Computed values

We ran DFT (PBEsol) on a film with its surfaces parallel to the (001) planes of Ni₄Pt₅ (t_film ≈ 8 Å, surface ∥ parent {210}_cubic, outermost Ni → Au) and found that its magnetization M is 0.26 μ_B/atom.

We ran HSE06+D3(BJ) on PtVSnS₆ [#8] and found that its magnetization M is 0.11 μ_B/atom.

When CoBaSe₂O₈ [#12] is calculated with B3PW91, the magnetization M is 0.25 μ_B/atom.

We ran rVV10 on an atomically thin sheet of VTi₂HfSe₈ [#10] (thickness 1 layer) and found that its magnetization M is 0.10 μ_B/atom.

When the (010) face of CoAuK₂O₄ [#38] (8.8 Å thick film) is calculated with HISS, the magnetization M is 0.25 μ_B/atom.

We ran DFT-LDA on PtFe₃Mn [#42] (remark: doubtful: the cells may differ in a second way, such as a distortion that only some of them made, so their differences needn't come from the stated change) and found that its magnetization M is 2.06 μ_B/atom.

When the (110) face of Ga₃Co₂Mn [#123] (7.8 Å thick film) is calculated with DFT (PBEsol), the magnetization M is 0.59 μ_B/atom.

When FeMnCeGe₂ [#119] is calculated with DFT-LDA, the magnetization M is 0.46 μ_B/atom.

We ran HSE06 hybrid DFT on Pt₂MnTa [#139] and found that its magnetization M is 0.84 μ_B/atom.

We ran GAM on the (100) surface of Pt8Ni [I4/mmm] (16.5 Å film) and found that its magnetization M is 0.39 μ_B/atom.

When BaSrZrMnO6 [F-43m] is calculated with DFT (PBEsol) (remark: not the ground state), the magnetization M is 0.30 μ_B/atom.

We ran DFT (PBEsol) on NiFe₃B₄ [#44] and found that its magnetization M is 0.42 μ_B/atom.

When FeCrNa₆Si₂C₂O₁₄ [#6] is calculated with AM05 (remark: not the ground state), the magnetization M is 0.31 μ_B/atom.

We ran r2SCAN meta-GGA on Mn₃TiLa₂B₄ [#21] (remark: doubtful) and found that its magnetization M is 0.36 μ_B/atom.

When 1T-CrTe₂ is calculated with DFT (PBEsol), the magnetization M is 0.81 μ_B/atom. Measurements on it find a saturation moment per atom of 0.7 μB (magnetisation).

When the (010) face of Ga₅Co₆Ge [#65] (6.0 Å thick film) is calculated with DFT (PBEsol) (remark: doubtful), the magnetization M is 0.00 μ_B/atom.